Simulation summary

r2SCAN predicts that Ni2AuAg3 [P4/mmm] (remark: without LO-TO splitting) has a highest zone-center phonon of 224 cm⁻¹.
Experiment gives unstrained TaAl (phase not stated) a resistivity of 27 μΩ cm. PBEsol gives TaAl [P4/nmm, tetragonal] (lattice fixed to that of WAl) a phonon-limited resistivity at 300 K of 28.4 μΩ cm.
SCAN+rVV10 predicts that RbLi₂AsBr₆ [R-3, rhombohedral] has a formation energy of -1.46 eV per atom.
PET-OMAD-S (machine-learned potential) predicts that PtCu₃ [I4/mmm, tetragonal] has a shear modulus (Hill average) of 52.31 GPa, a Young's modulus (Hill average) of 143.8 GPa, an energy relative to the Pm-3m structure of 4.87 meV/atom, a Poisson's ratio (Hill average) of 0.375, a longitudinal speed of sound in a polycrystal of 4.484 km/s and a transverse speed of sound in a polycrystal of 2.007 km/s.
r2SCAN predicts that V₄GeSn₃ [P-43m, cubic] (remark: not the ground state) has a magnetic moment of 1.45 μB per atom.
rev-vdW-DF2 predicts that Sn₄SeTe₇ [Cm, monoclinic] (lattice fixed to that of Mo₄SeTe₇) has a density of states within about 0.4 eV of the Fermi level of 0.582 states/eV per atom.
OFR2 gives KGeO₆I [P312, trigonal] (+2.4% axial strain along [1-100] at fixed cross-section) a calculated smallest direct gap of 2.635 eV.
HSE06 gives Sc₄CuPd₃ [P4/mmm, tetragonal] (remark: doubtful: it includes the strain energy of another functional's geometry) a formation energy of -0.87 eV per atom.
r2SCAN predicts that NbV₃W₂ [P3m1, trigonal] has a volume of 14.9 Å³ per atom.
PBEsol predicts that Tl₂Au₂Se₃S [Amm2, orthorhombic] (-1.2% axial strain in the [010] direction) has a density of states within about 0.2 eV of the Fermi level of 0.116 states/eV per atom, an energy relative to the unstrained cell of 0.283 meV/atom and a uniaxial stress, positive in tension of -0.304 GPa.
PBEsol predicts that BaAuAgGe₂ [I-4m2, tetragonal] has a volume of 22.1 Å³ per atom.
r2SCAN predicts that Co₂AgAl [P3m1, trigonal] (+2% axial strain in the [1-100] direction) has a lattice constant a of 2.746 Å, a lattice constant c of 8.394 Å, a density of 7.761 g/cm³, a mean distance to the nearest neighbour of 2.509 Å, a shortest distance from Ag to its first shell of neighbours of 2.690 Å and a longest distance from Ag to its first shell of neighbours of 2.798 Å.
r2SCAN gives Hg₃S₂Se [P-4m2, tetragonal] a volume of 27.2 Å³ per atom.
vdW-DF-cx gives Sr₃TiAl₂O₉ [P-3m1, trigonal] (biaxially strained by -0.5% in the (0001) plane) a calculated band gap of 0.00 eV.
HSE06 gives MgPd5 [Cmmm] (+2.4% biaxial strain in the (001) plane) a density of states within about 0.2 eV of the Fermi level of 0.615 states/eV per atom, an energy relative to the unstrained cell of 5.561 meV/atom and a mean in-plane stress, positive in tension of 2.022 GPa.
WC predicts that ZrIrNiSi₂ [I-4m2, tetragonal] (remark: doubtful: it includes the strain energy of another functional's geometry) has a formation energy of -0.88 eV per atom.
HSE06 gives TiCo₂Ge [Fm-3m, cubic] (lattice fixed to that of TiCo₂Si) (remark: without LO-TO splitting) a highest zone-center phonon of 282 cm⁻¹.
SevenNet-l3i5 (machine-learned potential) gives K4ZnNiSe4 [C2/m] a shear modulus (Hill average) of 12.02 GPa, a Young's modulus (Hill average) of 31.24 GPa, a highest zone-centre vibration of the computed cell of 199.3 cm⁻¹, a Poisson's ratio (Hill average) of 0.300, a longitudinal speed of sound in a polycrystal of 3.437 km/s and a transverse speed of sound in a polycrystal of 1.838 km/s.
HSE06 gives Ti₃MoNi₂ [P4/mmm, tetragonal] a density of states within about 0.4 eV of the Fermi level of 0.732 states/eV per atom.
PBEsol gives HfSnGe₂O₈ [Cmmm, orthorhombic] (remark: doubtful: two programs disagree under PBEsol) a mean lattice thermal conductivity at 300 K of 17.14 W/(m K) and a mean lattice thermal conductivity at 300 K with a single isotope of each element of 17.44 W/(m K).
r2SCAN+SOC gives tungsten triselenide [Pm-3m, cubic] (biaxially strained by +2.4% in the (001) plane) a volume of 30.9 Å³ per atom.
r2SCAN+rVV10 predicts that Sn2SSeTe2 [P3m1] (+2% biaxial strain in the (0001) plane, other dimensions held) has a density of states within about 0.2 eV of the Fermi level of 0.180 states/eV per atom, an energy relative to the unstrained cell of 7.868 meV/atom and a mean in-plane stress, positive in tension of 2.241 GPa.
PBEsol gives Be₂SSe [I-42d, tetragonal] a lowest optical phonon at the zone centre (negative if imaginary) of 156.7 cm⁻¹, a mean electronic relative permittivity of 5.799, a long-wavelength refractive index (mean over directions) of 2.408 and a birefringence (extraordinary less ordinary index) of 0.001.
r2SCAN gives NbZn₂Ga [P4/mmm, tetragonal] a resistivity from phonons at 300 K (in the basal plane) of 6.872 μΩ cm, a resistivity from phonons at 300 K (along c) of 7.615 μΩ cm, an electron-phonon coupling constant λ of 0.141 and an electrons' mean free path at 300 K of 25.32 nm.
HSE06 gives Pt₃Rh [Pm-3m, cubic] (lattice fixed to that of Mn₃Rh) a density of states within about 0.2 eV of the Fermi level of 0.914 states/eV per atom and a mean Fermi velocity of 5.863 10⁵ m/s.
PBEsol predicts that CGeSi₈ [R3m, rhombohedral] has a formation energy of 0.20 eV per atom.
PBEsol gives SrCaBeP₂ [Cmc2₁, orthorhombic] a volume of 21.2 Å³ per atom.
When unstrained MgTe (F-43m) is measured, the band gap is 3.5 eV (quoted in the Experimental column of Table 1). HSE06 gives zincblende magnesium telluride (+2.4% axial strain along [001] at fixed cross-section) a calculated smallest direct gap of 3.109 eV.
PET-MAD-S 1.6 (machine-learned potential) predicts that WTi₅C₃N₃ [P4mm, tetragonal] has a volume of 9.9 Å³ per atom.
r2SCAN gives MgHgS2 [R3m] (at 3 GPa) a lowest optical phonon at the zone centre (negative if imaginary) of 39.23 cm⁻¹, a mean lattice thermal conductivity at 300 K of 2.256 W/(m K), a lattice thermal conductivity across the c axis at 300 K of 3.014 W/(m K), a lattice thermal conductivity along the c axis at 300 K of 0.740 W/(m K) and a mean lattice thermal conductivity at 300 K with a single isotope of each element of 2.282 W/(m K).
PBEsol gives Sn₂Si₃ [R-3m, rhombohedral] a volume of 25.5 Å³ per atom.
Measurements on LiGaS2 (Pna21) find a volume of 19.90 Å³/atom (diffraction). PBEsol predicts that lithium thiogallate [I-42d, tetragonal] has a volume of 19.7 Å³ per atom.